Simulation summary

## NiMg3Si2O8 (Pmc21)
rigid-ion Morse (force field) results
frequency of the lowest Γ-point optical mode (negative values denote imaginary frequencies): 63.77 cm^-1

## BiSbSTe2, sheet
PBE0@PBE results
computed E_g (direct): 2.381 eV

## CaCu5-type Ni5La
DFT-PBE results
DOS within ~0.2 eV of E_F: 0.991 states/eV per atom
spin polarisation near the Fermi level: -36.80 %
maximum spin magnetic moment on a single atom: 0.341 μB

## monoclinic NaOH (P21/m), under uniaxial strain of -3% in the [100] direction
DFT-PBE results
remark: doubtful
frequency of the lowest Γ-point optical mode (negative values denote imaginary frequencies): -102.3 cm^-1

## IrCu (R-3m)
DFT-PBE results
formation energy from the elements: 0.11 eV per atom

## Y2GdN3 (P-3m1)
DFT-PBEsol results
a-axis length: 3.449 Å
lattice parameter c: 8.452 Å
volumetric mass density: 7.190 g/cm^3
mean nearest-neighbour distance: 2.436 Å

## Hf4ZrSe10, sheet, +4.8% biaxial strain in its plane
DFT-r2SCAN results
computed E_g (direct): 1.422 eV

## rutile VO2
CHGNet 0.3.0 (machine-learned potential) results
remark: doubtful: it relaxed to a cell whose proportions differ from the given one's by over 8%
V/N: 10.3 Å³/atom
expt.: volume = 9.77 Å³/atom (diffraction)

## Bi2RuAlO6 (P4/mmm)
SevenNet-l3i5 (machine-learned potential) results
V/N: 11.8 Å³/atom

## WSeTe (Pm)
DFT (LDA) results
DOS within ~0.4 eV of E_F: 0.287 states/eV per atom

## GeSi2N4 (P21/m), +0.8% biaxial strain in the (001) plane
DFT-PBE results
a-axis length: 7.876 Å
lattice constant b: 3.018 Å
lattice parameter c: 7.830 Å
volumetric mass density: 3.808 g/cm^3
mean nearest-neighbour distance: 1.766 Å
distance from germanium to the closest atom in its first coordination shell: 1.843 Å

## VMnAs2Br2 (Pm), P = 1 GPa
DFT-PBEsol results
longest As–neighbour distance in the first coordination sphere: 2.417 Å
volumetric change: -2.298 %

## CrMoB8 (C2/m), P = 3 GPa
DFT-PBEsol results
DOS within ~0.2 eV of E_F: 0.100 states/eV per atom

## α-PbO2-type SnO2 (Pbcn)
DFT-r2SCAN results
arithmetic mean of the Voigt and Reuss shear moduli: 91.97 GPa
Young's modulus (Voigt–Reuss–Hill average): 239.2 GPa
ν_VRH: 0.301
longitudinal wave speed c_L in a polycrystal: 6.790 km/s
shear sound speed (polycrystalline): 3.626 km/s
expt.: SnO2 (P42/mnm): Young's modulus = 263 GPa (298 K), Poisson's ratio = 0.29 (single crystal, Voigt-Reuss-Hill average of ultrasonic elastic constants); SnO2 (cassiterite (rutile structure), P42/mnm): shear modulus = 101.8 GPa (298 K, isotropic average); SnO2 (cassiterite, P42/mnm): longitudinal speed of sound = 6.95 km/s (mean value for mineral); SnO2 (rutile, P42/mnm): transverse speed of sound = 3.84 km/s

## W2SiN (P4/mmm)
PET-OMat-S (machine-learned potential) results
formation energy from the elements: 0.79 eV per atom

## ilmenite-type NaNbO3 (R-3)
DFT-PBE results
incompressibility: 78 GPa
expt.: NaNbO3 (Pbcm): bulk modulus = 157.5 GPa (298 K)

## 3R-WS2, under uniaxial strain of -1% in the [0001] direction
PBE+D3(BJ) results
harmonic mean of the directional hole effective masses: 0.592 m_e
strain energy per atom: 0.420 meV per atom
σ (uniaxial, tension positive): -0.637 GPa
expt.: WS2 (single-layer 2H, P63/mmc): hole mass = 0.45 m_e (monolayer, doped, 85 K, ARPES)

## Re2MnSr4O12 (R3m)
PBE+U results
maximum spin magnetic moment on a single atom: 4.430 μB

## KNbS3 (R3m)
DFT-PBE results
average electron effective mass: 0.43 m_e

## B2 CoSi
DFT-r2SCAN results
V/N: 10.5 Å³/atom

## half-Heusler BiPtLa
DFT-PBEsol results
volumetric mass density: 11.16 g/cm^3
mean nearest-neighbour distance: 2.972 Å
a-axis length: 6.863 Å
average nearest-neighbor distance at the 4-coordinate La site: 2.972 Å
expt.: a = 6.83 Å

## NiMnCu2F7 (Imma)
PBE+U results
V/N: 12.7 Å³/atom

## Nb3Te4 (P63/m)
vdW-DF results
computed VBM–CBM gap: 0.00 eV
expt.: band gap = 0 eV (Nb3Te4 type, a metal, no gap)

## WHfC (P3m1)
vdW-DF2 results
formation energy from the elements: -0.43 eV per atom